Computed values

r2SCAN predicts that CaMn2P2 [P-3m1] (remark: without scattering by spins) has a κ_lat along the a axis at room temperature from the phonon Boltzmann equation in r2SCAN of 10.79 W m-1 K-1, a b-axis κ_l at room temperature obtained by solving the BTE with the r²SCAN functional of 10.79 W m-1 K-1, a c-axis lattice thermal conductivity at room temperature from the Boltzmann transport equation with r2SCAN of 9.42 W m-1 K-1, a lattice contribution to the thermal conductivity at room temperature (directional average, single isotope per element, r2SCAN + BTE) of 10.39 W m-1 K-1 and a κ_L along the highest-κ direction at room temperature (r2SCAN, BTE) of 10.79 W m-1 K-1. HSE06 gives Ba2 La1 O6 Ta1 [C2/m] a calculated E_gap of 5.1 eV. GW (G0W0 from r2SCAN) predicts that Ge1 P4 Si1 Zn2 [I-4] (start: r²SCAN) has a calculated E_gap of 2.1 eV. r2SCANh gives Y3Ga5O12 [Ia-3d] a high-frequency dielectric constant of 3.68, a lowest Γ-point optical vibrational wavenumber of 107 1/cm and a highest Γ-point phonon frequency including LO–TO splitting of 764 1/cm. Measurements on it find an electronic permittivity of 3.72 (garnet). r2SCANh predicts that wolframite-type ZnWO4 has a static ε_r of 17. When it is measured, the static permittivity is 15 (microwave permittivity). r2SCAN+U predicts that Li5 O10 Ti2 V3 [P-1] has a shear modulus of 89 GPa and a Young's modulus of 217 GPa. Boltzmann equation in the hybrid HSE06, with Cd's mass set to 24.3 gives Cd1 P4 [P21/c] (temperature: 300, grain: 20, mass of: Cd, mass: 24.3) a mean frequency-normalised phonon broadening at room temperature from HSE06 Boltzmann transport with one element's atomic mass artificially changed of 9.95 %. HSE06 predicts that Cd5 S1 Te4 [I-4] (temperature: 300) has a c-axis κ_l at room temperature obtained by solving the BTE at the HSE06 level of 4.45 W m-1 K-1 and a κ_L enhancement of the isotopically pure crystal over natural abundance at room temperature in HSE06 of 0.91 %.